Simulation summary

| Crystal | Space group | Functional | Remark | ΔE<sub>f</sub> [eV/atom] | expt. |
|---|---|---|---|---|---|
| tetragonal ZrNiSi<sub>2</sub> | P4/mmm, tetragonal | MACE-MPA-0 (machine-learned potential) | - | -0.48 | - |
| tetragonal TiAlN | I-4m2, tetragonal | DFT (PBE) | - | -0.76 | - |
| rhombohedral TaSiC<sub>2</sub> | R3m, rhombohedral | optB88-vdW | - | -0.02 | - |
| monoclinic Si<sub>3</sub>C<sub>2</sub>Ge | Cm, monoclinic | DFT-LDA | doubtful: it includes the strain energy of another functional's geometry | 0.12 | - |
| orthorhombic WMoFeB<sub>2</sub> | Cmmm, orthorhombic | SevenNet-l3i5 (machine-learned potential) | - | -0.42 | - |
| orthorhombic Ru<sub>3</sub>Pt | Imm2, orthorhombic | DFT (PBEsol) | - | 0.06 | - |
| hexagonal LiAuSn | P6<sub>3</sub>/mmc, hexagonal | DFT (PBE) | - | -0.45 | - |
| rhombohedral InGaC<sub>3</sub>N<sub>6</sub> | R3c, rhombohedral | MACE-MPA-0 (machine-learned potential) | - | -0.07 | - |
| VPtSSe3 | P3m1 | PBE+D3(BJ) | - | -0.53 | - |
| orthorhombic SnHg<sub>3</sub>S<sub>3</sub>Te | Pmm2, orthorhombic | DFT (PBE) | doubtful: it includes the strain energy of another functional's geometry | -0.09 | - |
| orthorhombic Au<sub>4</sub>NiIn<sub>2</sub>Sn | Pmm2, orthorhombic | DFT (PBEsol) | - | -0.05 | - |
| hexagonal TaVN<sub>2</sub> | P-6, hexagonal | PET-OMat-S (machine-learned potential) | - | -1.07 | - |
| orthorhombic CsAuSe | Cmcm, orthorhombic | MACE-MPA-0 (machine-learned potential) | - | -0.80 | - |
| orthorhombic ScB<sub>7</sub>P<sub>8</sub> | Pmm2, orthorhombic | DFT-LDA | doubtful: it includes the strain energy of another functional's geometry | 0.13 | - |
| trigonal B<sub>2</sub>AlP<sub>2</sub>Sb | P3m1, trigonal | DFT (PBE) | - | -0.04 | - |
| orthorhombic Ge<sub>2</sub>SSe | Pmm2, orthorhombic | revPBE | doubtful: it includes the strain energy of another functional's geometry | -0.16 | - |
| rhombohedral CuZr | R-3m, rhombohedral | DFT-LDA | doubtful: it includes the strain energy of another functional's geometry | 0.20 | - |
| cubic Hg<sub>3</sub>Sb<sub>2</sub>P<sub>4</sub> | P-43m, cubic | DFT (r2SCAN) | - | 0.42 | - |
| tetragonal Li<sub>2</sub>SrTa<sub>2</sub>S<sub>7</sub> | I4/mmm, tetragonal | DFT-LDA | doubtful: it includes the strain energy of another functional's geometry | -1.24 | - |
| tetragonal RuAg | P4/mmm, tetragonal | revPBE | - | 0.65 | - |
| tetragonal FeNi<sub>3</sub>AgAl<sub>3</sub> | P4mm, tetragonal | DFT-LDA | - | -0.43 | - |
| trigonal PbMgSSe | P3m1, trigonal | DFT (PBE) | - | -0.81 | - |
| orthorhombic GeSi<sub>4</sub>C<sub>4</sub>Sn | Imm2, orthorhombic | DFT (PBE) | doubtful: it includes the strain energy of another functional's geometry | 0.25 | - |
| L12 triiron aluminide | Pm-3m, cubic | SevenNet-l3i5 (machine-learned potential) | - | -0.26 | Fe3Al (Fm-3m): formation enthalpy = -78 kJ/mol (assessed experimental data) |